Computed values

Mn₂Fe₃Pt₂Ni₃ (110) surface (P4mm, No. 99), 5.5 Å slab; MACE-MPA-0 (machine-learned potential) (remark: not the ground state); specific surface energy 1.93 J/m^2
Nb₂BGe (P6₃/mmc, No. 194), Ga dopant on a Ge site, 1/8 substitution; SCAN (remark: doubtful: it includes the strain energy of another functional's geometry); ΔE_sub 0.30 eV
Ti₄CoPt₃Si₄ (Pm, No. 6), neutral missing Ti atom (next to 1 Co, 5 Pt, 5 Si and 4 Ti), 24-atom host supercell; HSE; electronic density of states near the Fermi level (within about 0.4 eV) 0.427 states/eV per atom
La₂Ir₆Zn (P3̄m1, No. 164); r²SCAN; theoretical E_g 0.00 eV
Zr₄In₂N (I4₁/amd, No. 141); LDA (remark: doubtful: it includes the strain energy of another functional's geometry); formation energy from the elements -0.91 eV atom⁻¹
Pb₄SnSe₄Te (Cm, No. 8); HSE; theoretical maximum bandgap in the neighbourhood of the Fermi energy 0.667 eV; theoretical gap between the highest occupied and lowest unoccupied levels 0.667 eV [experiment: Pb4SnSe4Te (alloy, Fm-3m): band gap = 0.14 eV (300 K, handbook value)]
Cu₂InBSe₄ (I4̄, No. 82), Br dopant on a Se site, 1/20 substitution; r2SCAN+D3(BJ)-ATM; theoretical maximum bandgap in the neighbourhood of the Fermi energy 0.905 eV; theoretical gap between the highest occupied and lowest unoccupied levels 0.000 eV
Hf2NbWC4 (C2/m), (010) surface, 7.9 Å film; r²SCAN; specific surface energy 3.26 J/m^2
Hf₅In₃ (110) surface (P4/mmm, No. 123), 4.3 Å slab; BLYP (remark: doubtful: it includes the strain energy of another functional's geometry); specific surface energy 1.07 J/m^2
LaRuFeSi₂ (I4̄m2, No. 119); GGA-PBEsol (remark: without LO-TO splitting); top zone-centre optical mode 439 cm-1
LaIr₂B₂N (I4/mmm, No. 139), P dopant on a N site, 1/5 substitution; r²SCAN; lattice parameter a 3.924 Å; cell length c 10.34 Å; mean dopant-site bond length (CN = 2) 2.043 Å; relative change in volume per atom 3.698 %
MoReS3Se (P2/m), sheet, 2 layers; PBEsol+DMFT; maximum long-time d-shell magnetic moment in the paramagnetic phase 0.114 Bohr magnetons; maximum instantaneous local moment of a d shell 1.733 Bohr magnetons; quasiparticle mass renormalization 1.034
SrPdTe (110) surface (I4₁md, No. 109), 18.8 Å slab; HSE; electron affinity χ 3.06 eV
BiTeO₄ (Cc, No. 9), neutral missing O atom (site 8 of 8), pure-element reservoirs, 24-atom supercell; r²SCAN; defect formation enthalpy ΔH_f 2.00 eV
CoGa2Al6 (Immm), (110) surface, 13.5 Å film; r²SCAN; specific surface energy 1.04 J/m^2
AuAlS₂ (010) surface (P2/c, No. 13), 14.1 Å slab; r2SCAN+rVV10; specific surface energy 0.57 J/m^2